Simulation summary

Q: What does r²SCAN give for the (301) surface plane of tetragonal intermetallic Fe4Pd5 in I4/mmm?
A: The surface formation energy is 1.62 J m-2.

Task: estimate the AMSET without the carriers' screening of phonons (r2SCAN's bands fitted to HSE06's, with spin-orbit coupling) result for tetragonal silver zinc indium telluride (AgZn2InTe4) in I-4 (temperature: 900, bands: hse06, carriers: electrons, doping: 19).
Answer: inverse electron lifetime due to polar phonons in the impurity-free crystal at 900 K 67.7 per ps and AMSET thermopower at n = 10¹⁹ cm⁻³ and T = 900 K -202 μV/K

Task: estimate the harmonic phonons in HSE06 (with PBEsol+U's Born charges) result for CaLaCrVO6 in Pc.
Answer: HSE06 rms displacement of V along one axis at 298 K 0.057 Å and centroid of the V partial vibrational density of states (VDOS) in HSE06 323 1/cm

Task: estimate the r²SCAN result for Pd4Cu3Al2 in P-3m1.
Answer: RMS Fermi velocity v_F,rms 9.92 10⁵ m/s, plasma frequency along the a axis 6.77 eV, intraband plasma frequency for b-axis polarisation 6.77 eV and c-axis plasma energy ħω_p 3.94 eV

Task: estimate the r2SCAN+rVV10 result for the (010) surface plane of orthorhombic hafnium aluminum nitride (Hf3AlN) in Cmcm.
Answer: surface formation energy 2.47 J m-2

Task: estimate the Boltzmann equation in r2SCAN+rVV10 result for Hg2Cd2ZnTe5 in I-4m2.
Answer: wave-like tunneling fraction of the lattice thermal conductivity at 300 K from the Boltzmann transport equation with r2SCAN 12.78 %, max-to-min anisotropy ratio of the phonon thermal conductivity at 300 K from r²SCAN BTE calculations 1.66, r2SCAN BTE phonon thermal conductivity κ_ph in the direction of poorest heat conduction at 300 K 0.52 W/mK, mean relative phonon linewidth at 300 K (BTE, r2SCAN) 5.60 % and mean κ_lat at T = 300 K obtained by solving the phonon Boltzmann equation with r2SCAN force constants 0.75 W/mK

Q: What does DD-r2SCANH with spin-orbit coupling give for Cd2CP2O6Cl2·5H2O in P-1?
A: The DD-r2SCANH minimum direct gap minus fundamental gap is 0.22 eV.

Q: What does r²SCAN give for orthorhombic intermetallic Co2Ir in Cmcm?
A: The bulk modulus B is 221 GPa.

As measured, MnAu2 (I4/mmm) has an ordered moment of 3.04 μB (tetragonal, for Mn, 290 K) and a saturation moment per atom of 1.16 μB (in a saturating field, field-induced ferromagnetic state, above 20 kOe).
Task: estimate the r²SCAN result for MnAu2 in I4/mmm (remark: the magnetic order is undecided).
Answer: highest magnetic moment on any atom 4.16 μB, saturation magnetisation μ_0M_s 0.98 T, abs(P(E_F)) 15 % and FM stabilisation energy against the most favourable competing order 1 meV per magnetic atom

Measurements on FeF3 (R-3c) find a volume of 12.98 Å³/atom (diffraction).
Q: What does r2SCAN+U give for rhombohedral iron trifluoride in R-3c?
A: The mean atomic volume is 12.8 Å3/atom.

Q: What does Boltzmann equation in r2SCAN+rVV10, with Hg's mass set to 107.9 give for tetragonal silver mercury gallium telluride (AgHg2GaTe4) in I-42m (temperature: 300, mass of: Hg, mass: 107.9)?
A: The relative coherence contribution to the lattice thermal conductivity at 300 K (BTE, r2SCAN, one element's mass changed) is 16.30 %, the four-phonon contribution to the total scattering rate of heat-carrying phonons at 300 K with one element's mass modified (BTE, r2SCAN) is 37.7 %, the phonon mean free path at 50% cumulative lattice thermal conductivity at 300 K (BTE, r2SCAN, one element's mass changed) is 10.8 nm, the r2SCAN phonon thermal conductivity in the a direction at 300 K from Boltzmann transport theory with one element's mass artificially altered is 0.74 W/mK, the κ_l,b (300 K, BTE, r2SCAN, mass substitution on one element) is 0.74 W/mK and the lattice thermal conductivity along the c axis at 300 K (BTE, r2SCAN, one element's mass modified) is 0.64 W/mK.

Q: What does r²SCAN give for Ag2InBS4 in I-4?
A: The largest eigenvalue of κ_lat (r2SCAN, phonon BTE, T = 300 K) is 0.71 W/mK.

Task: estimate the Meep, on r2SCAN+U with the gap of HSE06 result for orthorhombic copper chromate (CuCrO4) in Cmcm.
Answer: wire grid polarizer contrast ratio at 193 nm 36.1 dB and transmittance of the wire-grid polariser at a wavelength of 193 nm 27 %

Q: What does r2SCAN+rVV10 give for Mg3TeSe2 in Cc?
A: The bulk modulus B is 46 GPa.

Q: What does Boltzmann equation in r2SCAN+U give for ScCrO3 in Pnma?
A: The wave-like tunneling fraction of the lattice thermal conductivity at 300 K from the Boltzmann transport equation with r2SCAN+U is 11.15 % and the r2SCAN+U BTE mode-averaged phonon linewidth normalized by frequency at 300 K is 2.21 %.

Task: estimate the r2SCAN+rVV10 result for CuSn2As3 in Cc.
Answer: theoretical energy gap 0.00 eV

Q: What does a photodiode's simulation (drift-diffusion, with HSE06's gap and AMSET on r2SCAN's bands) give for PbAl2S4 in Cccm?
A: The photodiode f_3dB is 0.98 GHz, the bandwidth-efficiency product (BEP) is 0.98 GHz, the J_sat is 215.6 A/cm² and the QE at 213 nm is 100 %.

Experimentally, Ga2AlN3 (alloy, P63mc) has a band gap of 4.09 eV (film, photoluminescence peak).
Task: estimate the G0W0 with spin-orbit coupling result for orthorhombic gallium aluminum nitride (Ga2AlN3) in Imm2.
Answer: theoretical energy gap 4.20 eV

Q: What does r²SCAN give for the (10-10) surface of Co2Si3 in P63/mmc (no spin)?
A: The work function is 4.94 eV.

Task: estimate the r²SCAN result for TbSF in P4/nmm.
Answer: ΔH_f -3.38 eV per atom

Q: What does r²SCAN give for tetragonal barium gadolinium oxide (Ba2GdO4) in I4/mmm?
A: The mean atomic volume is 18.5 Å3/atom.

Q: What does r²SCAN give for the (111) surface of Gd2O3 in Ia-3?
A: The surface formation energy is 0.98 J m-2.

Q: What does r²SCAN give for the (111) surface of Sc12Co6Al in Im-3?
A: The surface formation energy is 1.48 J m-2.

Task: estimate the r²SCAN result for Co7Ir in Fm-3m.
Answer: net spin moment 1.78 μ_B/atom